First-principles data

- InCu in R-3m, no. 166: PBEsol+SOC near-Fermi-level density of states (DOS, window half-width ≈ 0.2 eV) 0.360 states/eV per atom
- NbTi2ZrN4 in P2/m, no. 10: rev-vdW-DF2 calculated band gap 0.00 eV
- MnS2 in Fd-3m, +0.75% uniaxial strain along [111]: DFT (PBEsol) average volume per atom 17.1 Å3/atom [observed: unstrained MnS2 (Pa-3): volume 18.76 Å³/atom (diffraction)]
- CaTiO3 (calcium titanate) in P4mm, no. 99: GW (G₀W₀@PBE) calculated lowest direct bandgap 4.652 eV [observed: CaTiO3 (orthorhombic perovskite, Pnma): smallest direct gap 3.5 eV (Gamma-Gamma, approximate)]
- Nb2O5 (niobium pentoxide) in P2/m, no. 10: SevenNet-l3i5+D3(BJ) (machine-learned potential) formation energy from the elements -2.48 eV atom⁻¹ [observed: formation enthalpy -454 kcal/mol, or -2.812 eV/atom (high-temperature form, 298 K)]
- NaSbSSe in R3m, no. 160: HSE06@PBE calculated band gap 1.39 eV
- wurtzite CdSe in P63mc: GW (G₀W₀@PBE) calculated lowest direct bandgap 1.165 eV [observed: band gap 1.74 eV (hexagonal)]
- Sn2ZrTiO6 in Amm2: MACE-MPA-0 (machine-learned potential) average volume per atom 14.5 Å3/atom